Computed values

cubic ordered Si₀.₆₂₅Ge₀.₃₇₅ [P-43m], (111) in-plane biaxial strain of +1.2% / GLLB-SC / hole eff. mass (directional harmonic avg.): 0.179 mₑ
tetragonal NbRu / PW91 (remark: doubtful: it includes the strain energy of another functional's geometry) / total energy with respect to the CsCl structure type: -26.02 meV atom⁻¹
orthorhombic potassium strontium vanadate [Pnma], (100) in-plane biaxial strain of -1.5% / DFT (PBE) / atomic volume: 16 Å³/atom; vs experiment: unstrained KSrVO4 (Pnma): volume 15.30 Å³/atom (diffraction)
NbW6MoPt4 [Pm] / SevenNet-l3i5 (machine-learned potential) / lowest Γ-point phonon frequency excluding acoustic modes (imaginary reported as negative): 44.53 cm-1
monoclinic GaAlO₃ [C2/m], sheared by +6.75% between the [001] and [010] axes / DFT (LDA) / effective mass of electrons: 0.34 mₑ
rhombohedral NaYbS₂ [R-3m], same cell size and shape as NaYbSe₂ / DFT (PBEsol) / effective mass of electrons: 0.61 mₑ
monoclinic ordered W₀.₅Mo₀.₅Ge₀.₇₅Si₁.₂₅ [Pm] / DFT (r2SCAN) / atomic volume: 14 Å³/atom
hcp copper / PET-MAD-S 1.6 (machine-learned potential) (remark: without LO-TO splitting) / highest optical phonon frequency at Γ: 256 cm-1
Heusler LiNi₂Sn / DFT (PBEsol) / atomic volume: 13 Å³/atom; vs experiment: volume 13.25 Å³/atom (diffraction)
Zr2S3Se, sheet / hybrid DFT (HSE06) / theoretical Eg (direct): 1.917 eV
BiAlO3 [P4mm] / PBE+SOC / theoretical Eg (direct): 2.358 eV
tetragonal molybdenum phosphide [I4₁md] / DFT (PBEsol) / bulk elastic modulus: 239 GPa; vs experiment: MoP (WC-type hexagonal, P-6m2): bulk modulus 213 GPa (powder, 300 K, high-pressure synchrotron XRD)